First-principles data

Within r²SCAN-L, IrAl3 (P63/mmc) is found to have a D(E) averaged from about 0.2 eV below to about 0.2 eV above E_F of 0.223 states/eV per atom.

Within DFT (r2SCAN), rhombohedral LaGaO3 is found to have an atomic volume of 11.8 Å³ per atom. Experimentally, it has a volume of 11.91 Å³/atom (diffraction).

the YCuO3 (010) surface (Pbcm, #57) (18.2 Å thick film) was studied in SCAN+rVV10, where its ionization energy equals 5.67 eV.

The (10-11) surface of Cu7Al6 (R-3m) (8.3 Å film) was studied in DFT (r2SCAN), where its E_vac − E_F equals 4.63 eV.

Within hybrid DFT (HSE06), the Fe2PtNi (100) surface (I-4m2, #119) (5.5 Å thick film) is found to have an E_vac − E_F of 4.34 eV.

Within PET-OMat-S+D3(BJ) (machine-learned potential), Mg2Cd2Zn4Te3Se5 (Pm) is found to have a polycrystalline shear wave velocity of 1.881 km s⁻¹ and an elastic Debye temperature θ_D of 209.2 K.

Within hybrid DFT (HSE06), Sn2SiGe2 (C2/m, #12) (remark: doubtful: it includes the strain energy of another functional's geometry) is found to have a ΔE_f of 0.32 eV atom⁻¹.

the CsTlTeSe2 (010) surface (C2/m, #12) (8.1 Å thick film) was studied in DFT (LDA), where its ionization energy equals 4.04 eV.

Within MS1, the (110) surface of tetragonal CeC2 (I4/mmm) (15.7 Å film) is found to have an E_vac − E_F of 2.40 eV. In the lab, CeC2 (I4/mmm) shows a work function of 2.49 eV.

Sn substituting for Al in SrInAlGe2 (P3m1) (1 in 9) was studied in DFT (r2SCAN), where its ΔE_sub equals 0.65 eV.

the MoAl (100) surface (P4/nmm, #129) (8.0 Å thick film) was studied in PET-OMAD-S (machine-learned potential), where its surface energy σ equals 2.68 J m⁻².

Within DFT (r2SCAN), neutral interstitial Ca in CaMgCu (Pbcm, #57) (24-atom simulation cell, with respect to the elemental phases) is found to have an E_f of 2.46 eV.